First-principles data

r²SCAN predicts that Ti2GeO6 in P4_2/mnm, no. 136 has an average volume per atom of 10.1 A^3/atom.

r²SCAN gives Zn3CuBa4Si19 in R3c, no. 161 an average volume per atom of 20.8 A^3/atom.

r2SCAN+rVV10 gives Cs2LuMg2ScSe6 in P21/c an average volume per atom of 29.5 A^3/atom.

r²SCAN predicts that Nd3CuO6 in P2/m has an average volume per atom of 14.1 A^3/atom.

r²SCAN gives MnZr5Si3 in P-62m, no. 189 an average volume per atom of 18.4 A^3/atom.

Experimentally, WAlO4 (C2/m) has a volume of 9.78 Å³/atom (diffraction). r2SCAN+U gives WAlO4 in P2_1/c, no. 14 an average volume per atom of 9.8 A^3/atom.

r²SCAN predicts that HfLu3N4 in R-3m, no. 166 has an average volume per atom of 12.7 A^3/atom.

r²SCAN gives Ni4ZrHf3 in Imm2, no. 44 an average volume per atom of 16.1 A^3/atom.